Computed values

LAK on r2SCAN geometries run on amorphous In-Ga-Zn oxide (In:Ga:Zn = 1:1:4), O atom (bonded to 4 Zn; 3.73 Å from the defect) at interstitial H (charge -1; as a hydroxyl; nearest metals Zn at 2.5 Å, Zn at 2.5 Å, Zn at 2.5 Å, Zn at 2.6 Å and Zn at 3.1 Å) (remark: such values missed their lab check; a learned potential made the glass; metals trap two of the electrons, and in HSE06 such forms are almost never as stable as charge +1) finished: NQCC C_Q for ¹⁷O = 2.27 MHz
DD-PBE0 on HSE06 geometries run on monoclinic hafnium oxide, Hf-site La, charge 0, spin 1/2, about C1 symmetry, nucleus: La with 7 O at 2.24 to 2.44 Å, part of the defect, 2.36 Å from the atom with the most spin (remark: the isotropic part lacks core polarization) finished: ¹³⁹La Fermi contact hyperfine coupling = 128 MHz, b(¹³⁹La) (A∥ = a_iso + 2b) = 41.2 MHz
RPBE ΔSCF on r2SCAN+rVV10 geometries run on Ru(0001) slab with an ordered (2×2) overlayer of O adatoms in threefold hcp positions (¼ monolayer), N atom (bonded to 2 H and N, and to Ru of the surface) of intact adsorbed N2H4, coverage 0.99 per nm² finished: E_B(N 1s) (E_F = 0, calibrated to one experimental line) = 400.45 eV
PBEsol on rescaled r2SCAN geometries run on RuSi (Pm-3m), free-standing 0.21 nm thick (110) film, 1 atomic layer, 300 K, current along [1-10] (remark: not checked against measurements) finished: ballistic conductance divided by width (G_b/W) = 3.93 G₀/nm, conductance per unit cross-section in the ballistic limit = 1.48 ×10¹⁵ S/m², per-area ballistic conductance ratio (G/A)/(G/A)_bulk = 3.28, bulk-normalized conductivity (CRTA, same τ as bulk) = 2.54, majority-spin ballistic conductance fraction G_maj/(G_maj + G_min) = 50 %
LAK on r2SCAN geometries run on P-doped Ge (Fd-3m, 6.8×10²⁰ cm⁻³, 1.56 at.% substitutional P), periodic array of neutral dopants, at the undoped r2SCAN lattice, no spin-orbit coupling, conduction band edge taken at L (remark: the same calculation in HSE06 missed its lab check) finished: computed bandgap shift of the undoped host with the same number of added electrons and a uniform compensating background = -0.007 eV
DFT-HSE06 run on O adatom on freestanding monolayer 1T-PtS2 (remark: the defect holds the carrier little better than the perfect sheet does; such values missed their lab check) finished: (+/0) thermodynamic transition level above the valence band edge = -0.21 eV, (+/0) thermodynamic transition level below the conduction band edge = 2.90 eV, vacuum-referenced (+1/0) charge transition level = -7.23 eV, (0/-) thermodynamic transition level above the valence band edge = 2.85 eV, (0/-) thermodynamic transition level below the conduction band edge = -0.17 eV, vacuum-referenced (0/-1) charge transition level = -4.16 eV
DFT-HSE06 run on substitutional defect La_Pt in an unsupported 1T-PtSe2 sheet one monolayer thick (remark: a hybrid suits the metal reservoir poorly; not checked against measurements) finished: formation energy when neutral (from double-hcp La and fcc Pt) = -2.28 eV
ωB97M-V//ωB97X-D3(BJ) run on e + OsOF → O + OsF+ + 2e (dissociative ionization, gas phase) (remark: not checked against measurements) finished: thermochemical onset at 0 K = 14.81 eV
B3LYP-D4/C-PCM run on Si(NH2)2(OH)-NH2 (silicon nitride cluster model) + OH⁻ in water at the first intermediate of Si-N cleavage, 3 further explicit waters, etchant at 1 mol/L, associative path; at this point: adduct finished: r(Si–N_leaving) = 1.788 Å
transition-state theory with Eckart tunneling on CCSD(T)//ωB97X-D3(BJ) run on gas-phase ligand exchange via proton transfer TiCl4 + HN(CH3)2 → Ti(N(CH3)2)Cl3 + HCl (remark: the same calculation in ωB97M-V missed its lab check on rates; its basis overbinds saddles with such heavy atoms, so the barrier is probably too low) finished: log10 k at 100 °C (high-pressure limit, k in cm³ molecule⁻¹ s⁻¹) = -20.6, log10 k at 200 °C (high-pressure limit, k in cm³ molecule⁻¹ s⁻¹) = -19.2, log10 k at 300 °C (high-pressure limit, k in cm³ molecule⁻¹ s⁻¹) = -18.3, log10 k at 400 °C (high-pressure limit, k in cm³ molecule⁻¹ s⁻¹) = -17.6
DD-r2SCAN run on 4H-SiC (P63mc), interstitial Ag, net spin 1 μB at charge +2 and 0 μB at charge +1, in a metastable form at charge +1 finished: (2+/+) thermodynamic transition level above the valence band edge = 0.74 eV, (2+/+) thermodynamic transition level below the conduction band edge = 2.76 eV
HSE06 on r2SCAN geometries run on amorphous In-Ga-Zn-O (In:Ga:Zn = 1:2:1), Ga atom (bonded to 4 O; 3.02 Å from the defect) at interstitial H (charge +1; as a hydroxyl; nearest metals In at 2.5 Å, Ga at 2.5 Å, In at 2.6 Å, Ga at 3.0 Å and Ga at 3.0 Å) (remark: such values missed their lab check; a learned potential made the glass; includes a lasting rearrangement of the glass) finished: ⁷¹Ga quadrupolar coupling constant C_Q = 13.8 MHz
r2SCAN+rVV10 run on ZrO2 in the polar orthorhombic Pca2_1 structure doped with Sn at 3.12% of cation sites and containing uncompensated O vacancies at 1.56% of O sites, stress-free, one quasi-random Zr31SnO63 cell, uniform polarization reversal through the tetragonal structure (remark: this method missed its lab check; real films switch at far lower fields) finished: E_c,int from the path's maximum slope, forward direction = 8.6 MV/cm, ideal coercive field from the steepest point of the switching energy profile, backward = 4.5 MV/cm
ωB97M-V without VV10//ωB97X-D3(BJ) run on gaseous SiI(NMe2)3, name: tris(dimethylamino)iodosilane finished: molecular dipole moment = 2.91 D
HSE06 on r2SCAN geometries run on a-InGaZnO4 obtained at a quenching rate of 270 K ps⁻¹, O atom (bonded to 1 In, 1 Ga and 1 Zn; 2.75 Å from the defect) at an O vacancy (charge +2; the missing O was bonded to 2 In and 2 Zn; nearest metals Zn at 1.6 Å, Zn at 1.9 Å, In at 2.5 Å, In at 2.6 Å and Ga at 3.0 Å) (remark: such values missed their lab check; a learned potential made the glass; includes a lasting rearrangement of the glass; the sign means little, as η is near 1) finished: NQCC C_Q for ¹⁷O = -4.15 MHz
r2SCAN+rVV10 run on a 3-atom Ru cluster on Si(100)-(2×1), with one Cl on each dimer atom, lowest form found, including any reaction with the surface (remark: an atom lies within the surface; it reacts with the surface, and a lower structure may well be missing) finished: shortest Ru-Ru internuclear distance in the cluster = 2.90 Å, shortest bond length to surface Si = 2.27 Å, net atomic charge summed over the cluster, Bader method = -2.39 e, net Hirshfeld spin moment of the cluster = 0.0 Bohr magnetons, E_adh, frozen free-cluster reference (positive = bound) = 12.63 eV
r2SCAN+rVV10 run on a rearranged form of amorphous SiO2 with F, after adsorbing 2.8 HF per nm², 1.45 nm² cell (remark: a rebuilt layer, which a real surface needn't reach; one patch of a glass that a learned potential made) finished: q_F from Bader charge analysis, averaged over added F with 1 Si in the first coordination shell = -0.86 e, average F–Si bond length of added F bonded to 1 Si = 1.570 Å
HSE06 on r2SCAN geometries run on amorphous oxide of In and Ga in the atomic ratio 3:1, O atom (bonded to 4 In; 3.52 Å from the defect) at an O vacancy holding two H (charge 0; as two H on metals; the missing O was bonded to 3 In; nearest metals In at 1.9 Å, In at 2.1 Å, In at 2.1 Å, In at 3.7 Å and In at 3.7 Å) (remark: such values missed their lab check; a learned potential made the glass) finished: NQCC C_Q for ¹⁷O = 1.51 MHz
PBE0-D3(BJ)//ωB97X-D3(BJ) run on gas-phase dissociative electron attachment e⁻ + AuMe(CNMe) → AuMe + CNMe⁻ (as loosely held pieces), CNMe: methyl isocyanide (remark: not checked against measurements) finished: thermochemical onset at 0 K = 2.25 eV
ωB97M-V//ωB97X-D3(BJ) run on gaseous Ta(NMe2), name: (dimethylamido)tantalum finished: anion relaxation energy (E_relaxed − E_neutral geometry) = -0.06 eV
DFT-r2SCAN run on MnP-type WP (Pnma), axes b < a < c finished: unit-cell parameter a = 5.737 Å, lattice parameter b = 3.265 Å, unit cell dimension c = 6.208 Å [measured: a = 5.722, b = 3.243, c = 6.211 Å (MnP-type orthorhombic, 300 K, Pnma setting, powder X-ray diffraction, on the paper's own axes)]
HSE06-D3(BJ)//r2SCAN+rVV10 run on H-terminated AlN(0001) apart from the reaction site, reaction Cl* → Cl(g) (desorption of a radical) at a surface Al atom, H on three top atoms in four, a neighbouring Al bears H, 1.00 nm² cell (remark: not checked against measurements) finished: reaction energy for desorption = 5.37 eV
DFT-r2SCAN run on amorphous Ga-Zn oxide (Ga:Zn = 1:2), Zn atom (bonded to 3 O and 1 H; to 4 O without the defect; 1.75 Å from the defect) at an O vacancy holding one H (charge +1; as H on metal; the missing O was bonded to 4 Zn; nearest metals Zn at 1.8 Å, Zn at 2.0 Å, Zn at 2.5 Å, Zn at 3.0 Å and Ga at 3.0 Å) (remark: such values missed their lab check; a learned potential made the glass) finished: ⁶⁷Zn quadrupole coupling C_Q (eQV_zz/h) = 5.8 MHz, electric field gradient asymmetry parameter = 0.41
ωB97M-V/SMD//B3LYP-D4 with 12 explicit outer waters plus a DLPNO-CCSD(T) correction found without them run on reaction [Zn(H2O)6]²⁺ + CN⁻ ⇌ [Zn(CN)(H2O)5]⁺ + H2O in aqueous solution, ligand, in any protonation state: cyanide (remark: the same calculation in ωB97M-V/SMD missed its lab check; the method's mean absolute error on like measurements is 2.3 log units) finished: log stability constant (log₁₀ K) at 25 °C = 7.8